Benchmark for orthorhombic Ba2In2O5

Band gap: calculated: LDA 0.84 eV; LAK 1.65 eV; SCAN 1.31 eV; r2SCAN 1.40 eV; B1WC 2.09 eV; GW (G0W0 from r2SCAN) 2.57 eV; revTPSS 1.01 eV; HSE06 2.19 eV; HLE17 1.87 eV; r2SCAN+D3(BJ) 1.39 eV; PBEsol 0.98 eV; PBE 0.91 eV; PW91 1.02 eV; DD-RSH-CAM with spin-orbit coupling 3.26 eV | expt.: 2.94 eV (optical gap, at an unstated temperature, by diffuse reflectance spectroscopy, on a polycrystal)
Volume: calculated: MS-B86bl 17.52 Å³/atom; SevenNet-0 (machine-learned potential) 17.74 Å³/atom; PBEsol+D3(BJ) 16.73 Å³/atom; r2SCAN 17.04 Å³/atom; PBE 17.74 Å³/atom; r2SCANh 16.9 Å³/atom; PET-MAD-S 1.6 (machine-learned potential) 17.04 Å³/atom; PBEsol 16.8 Å³/atom; PBE+D3 17.75 Å³/atom; PET-OMat-S (machine-learned potential) 17.73 Å³/atom; HSE06 16.96 Å³/atom; SevenNet-l3i5 (machine-learned potential) 17.74 Å³/atom; SevenNet-0+D3(BJ) (machine-learned potential) 17.38 Å³/atom; r2SCAN+U 17.04 Å³/atom | expt.: 16.97 Å³/atom (diffraction)